LAK predicts that CrO2S2Ta (space group #65) has a net spin moment of 0.47 μB/atom.
r2SCAN meta-GGA predicts that ordered W0.5Mo0.5Co3 (space group #187) (at 20 GPa) (remark: doubtful) has a volume per atom of 10.6 Å³ per atom.
DFT (PBEsol) gives Co4Fe3Mn (space group #8) (+2.4% biaxial strain in the (001) plane) a volume per atom of 11.3 Å³ per atom.
TPSS predicts that thallium arsenic selenide (space group #160) has a formation energy from the elements of -0.33 eV/atom.
DFT (PBE) predicts that Al4Ga8V9 (space group #12) has a computed band gap on the k-point mesh, which may exceed the true gap (0 if below 0.1 eV) of 0.00 eV.
r²SCAN+rVV10 gives CdZnNbVO7 (space group P1) (-2% biaxial strain in the (001) plane) an effective mass of electrons of 2.04 m0.
HSE06@PBE gives AlGa2Sb3 (space group #119) a computed direct gap Eg,dir of 0.700 eV.
PBE+D3(BJ) predicts that Sb3ScSe4Te2 (space group #160) (+2% uniaxial strain along [0001]) has a unit-cell edge length c of 58.48 Å, a calculated density of 5.939 g/cm^3, an average nearest-neighbour interatomic distance of 2.851 Å, a minimum first-shell coordination distance d_min of Sc of 2.667 Å and a maximum first-shell Sc–neighbour separation r_max of 2.844 Å.
r2SCAN meta-GGA predicts that zircon-type lutetium orthovanadate (+4.5% uniaxial strain along [001]) has a computed energy gap of 3.21 eV. Measurements on unstrained LuVO4 (I41/amd) find a band gap of 3.87 eV (luminescence excitation spectra).
DFT (PBEsol) gives Ca3F8Pb (space group #65) (+3% biaxial strain in the (001) plane) a total energy per atom referenced to zero strain of 10.03 meV atom⁻¹ and a mean in-plane stress σ∥ (positive = tensile) of 3.585 GPa.
DFT (PBEsol) gives BaO3Ta (space group #221) a near-Fermi-level density of states (DOS, window half-width ≈ 0.2 eV) of 0.226 states/eV per atom.
DFT-LDA predicts that ordered GeS0.8Se0.2 (space group #71) has a volume per atom of 19.0 Å³ per atom.
LAK gives alpha-MoSi2 (space group I4/mmm) a volume per atom of 13.5 Å³ per atom. In experiments on it, the volume is 13.42 Å³/atom (diffraction).
MEAM (force field) predicts that hcp iridium (+1% biaxial strain in the (0001) plane) has a total energy per atom referenced to zero strain of 7.156 meV atom⁻¹ and a mean in-plane stress σ∥ (positive = tensile) of 7.867 GPa.
r2SCAN meta-GGA predicts that CaBe2Ge2-type Ni2P2Th has a volume per atom of 15.1 Å³ per atom.
PET-MAD-S 1.6 (machine-learned potential) predicts that B4CdSi (space group #47) has a bulk modulus B of 147 GPa.